Experimentally, KCl (rock-salt, Fm-3m) at ambient pressure has a band gap of 8.5 eV (approximate). Within r²SCAN+D3(BJ), KCl (Fm-3m, cubic) (at 3 GPa) is found to have a calculated smallest direct gap of 6.357 eV.
Ba2InSbO6 (P4/mmm) was studied in DFT-r2SCAN, where its calculated smallest direct gap equals 1.742 eV.
PbB2SnO6 (R-3, rhombohedral) was studied in HSE06@PBE, where its calculated smallest direct gap equals 5.396 eV.
A sheet of BiAs2SbSe3Te3 was studied in HSE06@PBE, where its calculated smallest direct gap equals 1.338 eV.
ScVAs2Br2 (Pm, monoclinic) (+0.5% uniaxial strain along [010]) was studied in TASK, where its calculated smallest direct gap equals 1.003 eV.
Within r²SCAN+D3(BJ), RbCaInP2 (P-4m2, tetragonal) (+2.4% biaxial strain in the (001) plane, other dimensions held) is found to have a calculated smallest direct gap of 1.092 eV.
Experiment gives BiTeCl (P63mc) a band gap of 0.77 eV (an absorption edge that doping may raise slightly, at 5 K, by infrared transmission, on thin flakes). Within HSE06@PBE, BiTeCl (P63mc, hexagonal) is found to have a calculated smallest direct gap of 1.718 eV.
Within mBJ, BiCuSeO (P4/nmm) is found to have a calculated smallest direct gap of 0.960 eV.
NaLaHfSnO6 (I-4, tetragonal) (-0.8% uniaxial strain along [110]) was studied in DFT-r2SCAN, where its calculated smallest direct gap equals 4.854 eV.
Within DFT-PBEsol, Ga2B3P5 (Imm2) is found to have a calculated smallest direct gap of 0.601 eV.
Experiment gives MgSnN2 (alloy, Fm-3m) a band gap of 2.3 eV. Within DFT-HSE06, MgSnN2 (P3m1, trigonal) is found to have a calculated smallest direct gap of 0.570 eV.
Al4P3As (Amm2) (+2% biaxial strain in the (001) plane, other dimensions held) was studied in GW (G₀W₀@PBE), where its calculated smallest direct gap equals 2.122 eV.
ordered Ge1.5Si1.5N4 (C2, monoclinic) (+2.4% uniaxial strain along [001], other dimensions held) was studied in HSE03, where its calculated smallest direct gap equals 4.140 eV.
Na6SiWO8 (P2, monoclinic) (+0.5% biaxial strain in the (100) plane) was studied in r²SCAN0, where its calculated smallest direct gap equals 5.572 eV.
Experimentally, W0.5Mo0.5SSe (alloy, P63/mmc) has an optical gap of 1.74 eV (nanostructure, UV-Vis absorbance). ordered W0.5Mo0.5SSe (P-6m2, hexagonal) was studied in r²SCAN+D3(BJ), where its calculated smallest direct gap equals 0.654 eV.
PbCaZr2O6 (I-42m) was studied in HSE06@PBE, where its calculated smallest direct gap equals 4.549 eV.
When unstrained PbHfO3 (perovskite, Pbam) is measured, the band gap is 3.4 eV (optical measurement). PbHfO3 (Amm2, orthorhombic) (+2.4% biaxial strain in the (100) plane) was studied in optB86b-vdW, where its calculated smallest direct gap equals 2.973 eV.
Within GLLB-SC, HfTi2GeO8 (Imm2, orthorhombic) is found to have a calculated smallest direct gap of 3.503 eV.
Within optB88-vdW, SrPbSn2O6 (I4mm, tetragonal) is found to have a calculated smallest direct gap of 0.598 eV.
InAlAsSb (P3m1) was studied in DFT-HSE06, where its calculated smallest direct gap equals 0.473 eV.
Within DFT-r2SCAN, LuAlO3 (P63/mmc, hexagonal) is found to have a calculated smallest direct gap of 4.569 eV.
Al2InGa3As6 (P31m, trigonal) (+1.6% biaxial strain in the (0001) plane, other dimensions held) was studied in DFT-PBEsol, where its calculated smallest direct gap equals 0.227 eV.
In experiments on PbS (Fm-3m), the smallest direct gap is 0.41 eV (rocksalt, 300 K, direct). Within GW (G₀W₀@LDA), galena (PbS) (Fm-3m, cubic) is found to have a calculated smallest direct gap of 0.860 eV.
In experiments on NaNbO3 (Pbcm), the smallest direct gap is 4.45 eV (295 K, spectroscopic ellipsometry). Within GW (G₀W₀@PBE), ilmenite-type NaNbO3 (R-3) is found to have a calculated smallest direct gap of 6.064 eV.